Computed values

Q: What does r2SCAN meta-GGA give for ordered Si$_{0.5}$Ge$_{0.25}$Sn$_{0.25}$ [Fmm2] (under 3 GPa) (remark: doubtful: the gap is so narrow that the bands may be crossed or inverted)?
A: The computed band gap is 0.09 eV.

Task: estimate the DD-RSH-CAM result for r-BN [R3m] (+1.5% biaxial strain in the (0001) plane).
Answer: computed band gap 6.33 eV
In the lab, unstrained BN (3-layer polytype, R3m) shows an optical gap of 5.95 eV (8 K, micro-photoluminescence).